Calculated properties

PBE predicts that a freestanding sheet of PtZrTiS6 (under an in-plane biaxial strain of +0.75%) has an average electron effective mass of 1.25 m_0.
PBE predicts that CuCo2O4 spinel (+0.8% isotropic strain within the (001) plane) has a maximum spin magnetic moment on a single atom of 0.267 μ_B, a strain energy per atom of 0.524 meV/atom and an average in-plane stress (tensile positive) of 1.287 GPa.
AM05 gives S (Pm-3m) an electronic DOS in a window of about ±0.2 eV centered on the Fermi energy of 0.440 states/eV per atom and an average electron speed at the Fermi level of 15.11 10⁵ m/s.
PBE gives NiAs-type MnSb (P6_3/mmc) ((0001) biaxial strain, ε∥ = +2%, ε⊥ = 0) (remark: doubtful) a strain energy per atom of 6.218 meV/atom.
PBE gives FePd2Pt (Pmmm) a volume of 14.8 Å^3/atom.
rigid-ion Morse (force field) predicts that ScAlO3 (I4/mcm) (at 4 GPa) has a volume of 9.7 Å^3/atom. Measurements on ScAlO3 (Pnma) at ambient pressure find a volume of 9.30 Å³/atom (293 K, diffraction).
PET-OMat-S (machine-learned potential) gives CoPt3AgCd3 (P4mm) an elastic tensor component C44 of 44.40 GPa.
PBEsol predicts that ordered Hg0.5Mg0.5S (P4/mmm) has a heat of formation of -0.73 eV atom⁻¹.
r2SCAN gives tetragonal Nb5Ge3 (-1% isotropic strain within the (001) plane) a lattice constant a of 6.616 Å, a c-axis length of 12.12 Å, a density of 8.546 g/cm^3, a mean distance to the closest neighbouring atom of 2.616 Å, a shortest Nb nearest-neighbour distance of 2.577 Å and a longest center-to-vertex distance in the Nb coordination polyhedron of 3.205 Å. Experiment gives unstrained Nb5Ge3 (W5Si3 type, I4/mcm) a density of 8.55 g/cm³ (X-ray density). Experiment gives unstrained Nb5Ge3 (tetragonal, I4/mcm) a = 10.165, c = 5.135 Å (X-ray diffraction).
PET-MAD-S 1.6 (machine-learned potential) predicts that WNb (Pm-3m) (at 4 GPa) has a volume of 16.6 Å^3/atom.
PBEsol gives 2H-Si0.5Ge0.5 (+0.8% isotropic strain within the (10-10) plane) a volume of 21.7 Å^3/atom.
PET-OMat-S+D3(BJ) (machine-learned potential) gives high quartz (SiO2) (-2% isotropic strain within the (0001) plane) a volume of 13.6 Å^3/atom. Measurements on unstrained SiO2 (P6222) find a volume of 13.23 Å³/atom (diffraction).
LDA+U gives CaPbC2O6 (R-3) an average electron effective mass of 1.14 m_0.
PBE predicts that rock-salt TiC (Fm-3m) has a volume of 10.2 Å^3/atom. When TiC (Fm-3m) is measured, the volume is 10.13 Å³/atom (diffraction).
r2SCAN predicts that MgZn3O4 (I-42m) (+3% biaxial strain in the (100) plane, other dimensions held) has a strain energy per atom of 18.78 meV/atom and an average in-plane stress (tensile positive) of 7.975 GPa.
r2SCAN+D3(BJ)-ATM gives 1T-HfS2 (P-3m1) (+2% uniaxial strain along [1-100]) a volume of 22.8 Å^3/atom.
PBEsol gives SMoO6 (P42_12) (remark: doubtful: the gap is so narrow that the bands may be inverted) a direction-averaged hole mass mh (harmonic mean) of 0.435 m_0.
PBE predicts that PbSiGe2 (P-4m2) has a G_Hill of 29.72 GPa, a Young's modulus (Voigt–Reuss–Hill average) of 74.27 GPa, an elastic tensor component C11 of 92.10 GPa, an elastic tensor component C12 of 24.24 GPa, an elastic tensor component C13 of 33.58 GPa and an elastic tensor component C33 of 78.21 GPa.
PBE+D3(BJ) predicts that HfPtS4 (P2/m) (+1.6% uniaxial strain parallel to [001]) has a longest center-to-vertex distance in the Pt coordination polyhedron of 2.446 Å and a mean transverse strain ε_trans of -0.384 %.
PBEsol predicts that ordered ZrGe0.5Si0.5O4 (Cmmm) has a volume of 10.7 Å^3/atom.
GFN1-xTB (tight binding) predicts that NbWSSe3 (P3m1) (remark: without LO-TO splitting) has an ω_max(Γ) of 402 cm⁻¹.
PBEsol predicts that ordered InP0.75As0.25 (Cm) (remark: doubtful: the gap is so narrow that the bands may be inverted) has an average electron effective mass of 0.03 m_0.
PBEsol predicts that ReMoO6 (P42_12) (-3% isotropic strain within the (100) plane) (remark: doubtful) has a strain energy per atom of 26.70 meV/atom.
MEAM (force field) gives AlN (F-43m) (-0.75% uniaxial strain along [111]) a volume of 10.4 Å^3/atom. Experimentally, unstrained AlN (P63mc) has a volume of 10.43 Å³/atom (diffraction).
WC gives Ag5InAsO6 (P312) a computed bandgap of 0.00 eV.
PBE predicts that Ti2AgCu (P4mm) has a bulk modulus of 123 GPa.
PBEsol predicts that a freestanding sheet of CaZnCl4 (remark: without LO-TO splitting) has an ω_max(Γ) of 302 cm⁻¹.
LDA gives Ta2CSi (Pmm2) an electronic DOS in a window of about ±0.2 eV centered on the Fermi energy of 0.582 states/eV per atom and an average electron speed at the Fermi level of 3.130 10⁵ m/s.
PBE0@PBE gives ordered In0.5Al0.5N (Pmn2_1) (lattice fixed to that of GaAlN2) a computed direct band gap of 3.430 eV. Experimentally, In0.5Al0.5N (alloy, wurtzite, P63mc) has an optical gap of 2.56 eV (film, sputtered on sapphire, degenerate n-type 10^20-10^21 cm-3, Burstein-Moss shifted).
PBEsol predicts that B1 YN (-0.8% isotropic strain within the (001) plane) has a strain energy per atom of 2.605 meV/atom and an average in-plane stress (tensile positive) of -3.333 GPa.
PBE gives half-Heusler VFeSb a lowest optical phonon frequency at Γ (imaginary shown as negative) of 210.8 cm⁻¹.
r2SCAN predicts that Hf2ZrGeO8 (Cm) has a computed direct band gap of 4.423 eV.